Calculated properties

Q: What does rev-vdW-DF2 give for trigonal B<sub>3</sub>N<sub>2</sub>As (P3m1)?
A: The electronic DOS in a window of about ±0.4 eV centered on the Fermi energy is 0.083 states/eV per atom.

Task: estimate the N12 result for Ta substituting for V in V3Cr4 (R-3) (1 in 12).
Answer: electronic DOS in a window of about ±0.4 eV centered on the Fermi energy 0.915 states/eV per atom

Task: estimate the r2SCAN result for tetragonal Sc-Fe-Pt compound ScFe<sub>2</sub>Pt<sub>9</sub> (P4/mmm) (remark: not the ground state).
Answer: electronic DOS in a window of about ±0.4 eV centered on the Fermi energy 0.683 states/eV per atom, spin polarization near the Fermi level -9.26 % and largest on-site spin moment 3.643 Bohr magnetons

Q: What does TM give for WC-type molybdenum monophosphide?
A: The electronic DOS in a window of about ±0.4 eV centered on the Fermi energy is 0.409 states/eV per atom.

Task: estimate the PBEsol result for a neutral Pd antisite on the Ti site in tetragonal Mg-Ti-Pd compound MgTiPd (P4/nmm) (supercell size: 54 atoms).
Answer: electronic DOS in a window of about ±0.4 eV centered on the Fermi energy 0.594 states/eV per atom

Q: What does PBEsol give for Mg replacing In in tetragonal ordered In<sub>0.25</sub>Ga<sub>0.75</sub> (P4mm) (site fraction 1/8) (remark: doubtful)?
A: The electronic DOS in a window of about ±0.4 eV centered on the Fermi energy is 0.389 states/eV per atom.

Task: estimate the PBEsol result for orthorhombic Ti-Co compound TiCo (Cmcm).
Answer: electronic DOS in a window of about ±0.4 eV centered on the Fermi energy 0.703 states/eV per atom, Hill-averaged shear modulus G<sub>H</sub> 66.75 GPa, Hill Young's modulus E<sub>H</sub> 179.5 GPa, Poisson's ratio (Hill) 0.344, polycrystalline longitudinal sound velocity 6.371 km s⁻¹ and transverse acoustic velocity v<sub>T</sub> in polycrystalline form 3.105 km s⁻¹
Experiment gives TiCo (Pm-3m) a shear modulus of 54 GPa and a Young's modulus of 143 GPa.

Q: What does PBEsol give for monoclinic Ti-Ta-Mo compound Ti<sub>2</sub>TaMo<sub>6</sub> (C2/m)?
A: The electronic DOS in a window of about ±0.4 eV centered on the Fermi energy is 0.842 states/eV per atom.

Task: estimate the r2SCAN result for a neutral Pt-on-La antisite (next to 2 Pt, 1 S and 3 Se) in La6PtSe3S2 (P-1) (36-atom cell).
Answer: electronic DOS in a window of about ±0.4 eV centered on the Fermi energy 0.526 states/eV per atom

Q: What does MS-PBEl give for monoclinic ordered Zr<sub>0.5</sub>Ti<sub>0.5</sub>Te<sub>2</sub> (P2/m)?
A: The electronic DOS in a window of about ±0.4 eV centered on the Fermi energy is 0.392 states/eV per atom.

Q: What does r2SCAN give for Y substituting for Lu in LuPt2Si2 (P4/nmm) (1 in 8)?
A: The electronic DOS in a window of about ±0.4 eV centered on the Fermi energy is 0.409 states/eV per atom.

Task: estimate the HSE06 result for monoclinic Mn-Fe-Co-Ni compound MnFe<sub>2</sub>Co<sub>3</sub>Ni<sub>6</sub> (P2/m) (remark: doubtful: the run may have ended in a false, metastable or unconverged electronic or spin state).
Answer: electronic DOS in a window of about ±0.4 eV centered on the Fermi energy 0.259 states/eV per atom and spin polarization near the Fermi level -20.07 %

Task: estimate the PBEsol result for the neutral S self-interstitial in rhombohedral Mo<sub>3</sub>S<sub>3</sub>I (R-3) (supercell size: 28 atoms).
Answer: electronic DOS in a window of about ±0.4 eV centered on the Fermi energy 0.455 states/eV per atom

Task: estimate the PBEsol result for a neutral Ga monovacancy (8-fold site) in rhombohedral Fe-Co-Ga compound FeCo<sub>4</sub>Ga<sub>3</sub> (R-3m) (supercell size: 32 atoms).
Answer: electronic DOS in a window of about ±0.4 eV centered on the Fermi energy 0.658 states/eV per atom, spin polarization near the Fermi level -5.79 %, net spin magnetic moment per cell 18.7 Bohr magnetons and largest on-site spin moment 2.784 Bohr magnetons

Q: What does GAM give for tetragonal Pd<sub>7</sub>ZnSb<sub>2</sub>As<sub>2</sub> (I4/mmm)?
A: The electronic DOS in a window of about ±0.4 eV centered on the Fermi energy is 0.423 states/eV per atom.

Task: estimate the r2SCAN result for monoclinic Mg<sub>3</sub>Au<sub>2</sub>In<sub>3</sub>Ge (magnesium gold indium germanide) (Cm).
Answer: electronic DOS in a window of about ±0.4 eV centered on the Fermi energy 0.313 states/eV per atom